Sb_Sn in Ba2ZnSn (#11) (sublattice concentration 1/8) was studied in vdW-DF-cx (remark: doubtful: it includes the strain energy of another functional's geometry), where its substitution energy equals -0.74 eV.
The (110) facet of Sn4BiTe5 (#87) (d_slab = 14.1 Å) was studied in HSE06 (remark: doubtful: it includes the strain energy of another functional's geometry), where its surface energy equals 0.21 J/m2.
Within HISS, the (11-20) facet of Hf3ZrC2Sn2 (#156) (d_slab = 8.3 Å) is found to have a density of states within about 0.2 eV of the Fermi level of 0.391 states/eV per atom.
As_Te (site 2 of 4) in HgZn5Te6 (#146) (sublattice concentration 1/12) was studied in HSE06, where its calculated widest gap near the Fermi level equals 1.603 eV and its calculated gap between filled and empty levels equals 0.000 eV.
Within LDA, the (110) facet of Ca3Pt4Ga2 (#12) (d_slab = 7.8 Å) (remark: doubtful) is found to have a density of states within about 0.2 eV of the Fermi level of 0.452 states/eV per atom.
The (100) facet of Ni7GaP2 (#139) (d_slab = 5.4 Å) was studied in r²SCAN, where its mean distance to the nearest neighbour equals 2.239 Å, its distance between the film's outermost nuclei equals 3.728 Å and its shortest distance between two atoms equals 2.165 Å.
Within r2SCAN+D3(BJ), a sheet of Hf5S5Se3Te2 (Cm) (1 layer) is found to have a formation energy of -1.52 eV/atom.
Ti3Fe5RuSi3 (Imm2) was studied in HISS+SOC, where its volume equals 11.4 Å³/atom.
Ge_In in Cu3Au-type Ni3In (dopant: Ge, 12.5%) was studied in r²SCAN, where its lattice constant a equals 3.683 Å, its mean distance from the doped site to its 12 nearest neighbours equals 2.532 Å and its change in volume per atom equals -1.644 %.
Within r²SCAN, Ti_Mn in Li2MnBr5 (#8) (sublattice concentration 1/4) is found to have a substitution energy of -2.09 eV.
Within HSE06, the (100) facet of InAl2N3 (#44) (d_slab = 9.6 Å) is found to have an ionization potential of 6.00 eV.
Within LDA, the (100) facet of IrRh2Co4 (#12) (d_slab = 4.2 Å) is found to have a work function of 4.74 eV.
The (100) facet of ZrNiCuSi2 (#119) (d_slab = 5.6 Å) was studied in PBEsol, where its surface energy equals 2.39 J/m2.
Within SOGGA, the (110) facet of Ag5Al2 (#139) (d_slab = 10.8 Å) is found to have a density of states within about 0.2 eV of the Fermi level of 0.343 states/eV per atom.
Within PET-OMAD-S (machine-learned potential), the (010) facet of In2Al3P3As2 (#8) (d_slab = 4.0 Å) is found to have a surface energy of 0.65 J/m2.
A neutral Hf-on-Mo antisite in Hf2MoPd (Fm-3m) (32-atom cell, from the pure elements) was studied in HSE06 (remark: doubtful: it includes the strain energy of another functional's geometry), where its formation energy equals 2.01 eV.
Within PBEsol, Ti8AlSb2 (#12) (remark: without LO-TO splitting) is found to have a highest zone-center phonon of 325 cm-1.
Within HSE06, Cd7S2Se3Te2 (#8) is found to have a calculated widest gap near the Fermi level of 0.793 eV and a calculated gap between filled and empty levels of 0.793 eV.
L10 FePt (P4/mmm) was studied in r²SCAN, where its magnetic moment equals 1.78 μB/atom. Experimentally, it has a net moment of 1.7 μB/atom.
Neutral V_Cd (site 1 of 2) in NaCdSbS3 (#15) (24-atom supercell, elemental reference states) was studied in PBEsol, where its formation energy equals 2.96 eV.
Within HSE06, the (11-20) surface of Ni3Au2CuSn6 (P-31m) (3.5 Å film) (remark: doubtful: it includes the strain energy of another functional's geometry) is found to have a surface energy of 0.85 J/m2.
Within optB88-vdW, neutral V_Bi in LiSrBi (#62) (24 atoms per supercell) (remark: doubtful: the moment doesn't fit the electron count, so bands are partly filled on this k-mesh) is found to have a net spin moment of the cell of 0.839 μB and a largest spin moment on one atom of 0.025 μB.
The (100) surface of YMoO3 (Pnma) (8.8 Å film) was studied in r²SCAN (remark: not the ground state), where its magnetic moment equals 0.60 μB/atom.
Within HSE06, a (110)-oriented slab of ScAuAgGa (≈9 Å thick, Ag → Li substitution at the outermost Ag sites) is found to have a work function of 3.02 eV.